When orthorhombic CaTiO3 [Pnma] is calculated with r2SCAN, the compression modulus is 191 GPa. As measured, it has a bulk modulus of 171 GPa (high-pressure diffraction). When NiO₂Sr [Cmcm] is calculated with r2SCAN+U, the compression modulus is 111 GPa.